- monoclinic BiSbSe3 (space group Cc): GGA-PBEsol cell length a 10.50 Å, b lattice parameter 7.449 Å, c-axis length 7.257 Å, density 7.001 g/cc, mean nearest-neighbour distance 2.717 Å, angle between the a and c axes of the conventional cell 108.3 °
- monoclinic BiSb3Se2Te4 (space group Cm): GGA-PBEsol atomic volume 30.5 Å3/atom
- trigonal HfNbAlC (space group P-3m1): GGA-PBE density of states within about 0.4 eV of the Fermi energy 0.339 states/eV per atom
- NiAs-type chromium monotelluride (space group P63/mmc), (11-20) slab, slab thickness = 6.2 Å: GGA-PBE work function φ 4.26 eV
- monoclinic GeSi3O8 (space group P2/m), V_Ge×, 72-atom host supercell: GGA-PBE average outward relaxation of the first-neighbor shell around the defect 0.044 Å, largest atomic shift in the host crystal 0.184 Å
- rhombohedral SnZnSe2 (space group R3m), two-dimensional crystal, 1 ML: revPBE+D3(BJ) (remark: doubtful: it includes the strain energy of another functional's geometry) formation energy from the elements -0.26 eV per atom
- fluorite-type cobalt disilicide, (110) slab, slab thickness = 11.4 Å: GGA-PBEsol (remark: doubtful: it includes the strain energy of another functional's geometry) γ_surf 1.97 J m-2
- rhombohedral Zn2SSe (space group R3m), (11-20) slab, slab thickness = 5.8 Å: GGA-PBEsol electron affinity χ 3.71 eV
- rhombohedral Co3NiSi4 (space group R3), Al_Si (next to 6 Co, 1 Ni and 6 Si), dopant: Al, 12.5%: GGA-PBEsol density of states within about 0.4 eV of the Fermi energy 0.294 states/eV per atom
- PdAu (space group Pm-3m), (110) surface, 6.8 Å film: MACE-MPA-0 (machine-learned potential) γ_surf 1.10 J m-2
- Ge3N4 (space group I-43d), B substituting for Ge, 1 in 12: GGA-PBEsol substitutional energy 0.19 eV
- NbMo3As4 (space group Pm), Ge substituting for As (site 1 of 4), under -1% of biaxial strain in the (001) plane (on the ordered crystal's own axes), 1 in 16: GGA-PBE (remark: doubtful: it includes the strain energy of another functional's geometry) substitutional energy 0.37 eV
- titania-II (space group Pbcn), (010) slab, slab thickness = 5.5 Å: GGA-PBE theoretical electronic band gap 2.75 eV [measured: TiO2 (Pbcn): band gap = 3.18 eV (powder, nanostructure, valence-loss EELS and UV-VIS diffuse reflectance)]
- NbP (space group I41md), (110) surface, 8.3 Å film: SCAN electron affinity χ 3.91 eV
- orthorhombic NbTaTi2Si4 (space group Pmmm): r²SCAN cell length a 3.566 Å, b lattice parameter 4.514 Å, c-axis length 7.500 Å
- rhombohedral Sb2STe2 (space group R3m), Br_S, on 1 of 7 sublattice sites: SevenNet-l3i5+D3(BJ) (machine-learned potential) substitutional energy -0.55 eV
- cubic Li2RhGa (space group F-43m), (110) slab, slab thickness = 4.2 Å: GGA-PBEsol work function φ 3.45 eV
- orthorhombic Au2In4AgSn3 (space group Amm2): GGA-PBEsol theoretical electronic band gap 0.00 eV
- monoclinic Sc3AlN4 (space group C2/m), V_N× (next to 1 Al and 5 Sc), pure-element reservoirs, 32-atom supercell: r²SCAN (remark: doubtful: it includes the strain energy of another functional's geometry) E_form 4.01 eV
- cubic Ga3AlN4 (space group P-43m), Ga_Al×, 32-atom host supercell: LDA theoretical max. energy gap near EF 2.151 eV, theoretical energy gap between occupied and unoccupied states 2.151 eV [measured: Al0.25Ga0.75N (alloy): optical gap = 4.2 eV (film, nanostructure, 10 K, approximate absorption edge, waveguide layer in GaN quantum dot heterostructure, photoluminescence excitation)]
- AlIn2Ga3As6 (space group P31m), (10-10) surface, 18.4 Å film: PBEsol+D3(BJ) electron affinity χ 4.19 eV
- HfZrTiN3 (space group P3m1): r²SCAN density of states within about 0.4 eV of the Fermi energy 0.342 states/eV per atom
- tetragonal sodium tetrafluoroaurate (space group I4/mcm), V_F×, pure-element reservoirs, 24-atom supercell: GGA-PBEsol E_form 3.10 eV
- trigonal Ti2HfCN2 (space group P3m1): r²SCAN density of states within about 0.4 eV of the Fermi energy 0.345 states/eV per atom
- InGa2Al2Sb5 (space group R3m): GGA-PBE formation energy from the elements -0.14 eV per atom
- orthorhombic Sn2S3Se (space group Imm2), P_S (site 3 of 3), on 1 of 12 sublattice sites: LDA (remark: doubtful: it includes the strain energy of another functional's geometry) substitutional energy 2.40 eV
- Pt2GeSi, slab model of the (100) surface, approximately 8 Å in thickness, {110}-oriented in the parent tetragonal frame, palladium in place of the outermost germanium: GGA-PBE work function φ 4.97 eV
- orthorhombic Ga2AlAs2Sb (space group Imm2), V_Sb×, pure-element reservoirs, 30-atom supercell: GGA-PBE (remark: doubtful: it includes the strain energy of another functional's geometry) E_form 1.62 eV
- cuprite (dicopper oxide): GGA-PBE theoretical max. energy gap near EF 0.465 eV, theoretical energy gap between occupied and unoccupied states 0.465 eV [measured: band gap = 2.2 eV (direct)]
- Pd2GeSi (space group Pmn21), In substituting for Ge, 12.5% In: GGA-PBEsol density of states within about 0.4 eV of the Fermi energy 0.268 states/eV per atom
- orthorhombic IrCuAl2 (space group Cmme): r²SCAN cell length a 5.069 Å, b lattice parameter 8.055 Å, c-axis length 5.206 Å [measured: a = 5.065 Å (X-ray powder diffraction, on the paper's own axes)]
- rutile-type rhodium dioxide, (001) slab, slab thickness = 7.7 Å: r²SCAN work function φ 5.48 eV